Computed values

At the GGA-PBEsol level, Ru3PtAl4 [Pmmm, no. 47] shows a V/N of 13.3 Å^3/atom.
At the r²SCAN level, Mg2NiAu [Fm-3m, no. 225] shows a V/N of 15.6 Å^3/atom.
According to MACE-MPA-0 (machine-learned potential), WPd2Ag [P4/mmm] (+0.75% biaxial strain in the (001) plane) has a V/N of 16.2 Å^3/atom.
At the GGA-PBEsol level, ReIr5 [Cmmm] (remark: doubtful: it relaxed to a cell whose proportions differ from the given one's by over 8%) shows a V/N of 14.1 Å^3/atom.
At the GGA-PBEsol level, TiGe [P63/mmc, no. 194] shows a V/N of 17.4 Å^3/atom.
At the PET-OMat-S (machine-learned potential) level, AgAlSnS4 [I-4, no. 82] (ε_biax = -0.8% in the (001) plane) shows a V/N of 24.6 Å^3/atom.
According to AM05, hexagonal close-packed Ru (+1% [1-100] uniaxial strain) has a V/N of 13.2 Å^3/atom. Measurements on unstrained Ru (P63/mmc) find a volume of 13.57 Å³/atom (diffraction).
At the GGA-PBEsol level, InGa2AlAs4 [Amm2, no. 38] shows a V/N of 24.0 Å^3/atom.
At the GGA-PBEsol level, InAl2P3 [I-4m2] (-1% biaxial strain in the (001) plane) shows a V/N of 21.8 Å^3/atom.
According to optB88-vdW, LiScBr4 [P2/m, no. 10] has a V/N of 27.3 Å^3/atom.
According to vdW-DF3-opt1, Sr4AsSbBr2 [P2/m, no. 10] has a V/N of 33.5 Å^3/atom.
According to GGA-PBEsol, ZrMo5C6 [P4/mmm] has a V/N of 10.5 Å^3/atom.
According to DFT-LDA, KAgCdS2 [P2/c, no. 13] has a V/N of 24.0 Å^3/atom.
According to PET-OMat-S (machine-learned potential), ScTe2 [P-1, no. 2] has a V/N of 31.0 Å^3/atom.
At the r2SCAN+rVV10 level, Mg3GeTe4 [I-42m, no. 121] shows a V/N of 34.4 Å^3/atom.
According to r²SCAN, TaW4Mo [P-3m1, no. 164] has a V/N of 16.1 Å^3/atom.
At the GGA-PBEsol level, Y2AlSi2 [Immm] (+0.5% biaxial strain in the (001) plane) shows a V/N of 20.0 Å^3/atom. In experiments on unstrained Y2AlSi2 (Immm), the volume is 20.17 Å³/atom (diffraction).
According to SevenNet-l3i5 (machine-learned potential), RbAsCl3F [P1] (remark: doubtful: it relaxed to a cell whose proportions differ from the given one's by over 8%) has a V/N of 31.5 Å^3/atom.
At the HSE12s level, Y6AsPSe4 [C2/m, no. 12] shows a V/N of 23.7 Å^3/atom.
According to PET-OMAD-S (machine-learned potential), MgIn2 [R32] has a V/N of 23.8 Å^3/atom.
At the HSE level, V5FeRu2 [Cmmm, no. 65] shows a V/N of 12.6 Å^3/atom.
According to DFT-LDA, TlFeS2 [C2/m, no. 12] (remark: not the ground state; doubtful) has a V/N of 20.0 Å^3/atom. Measurements on it find a volume of 23.69 Å³/atom (diffraction).
According to DFT-LDA, pyrite-type MgO2 has a V/N of 9.1 Å^3/atom.
According to HSE, VMoN [Imma, no. 74] has a V/N of 10.9 Å^3/atom.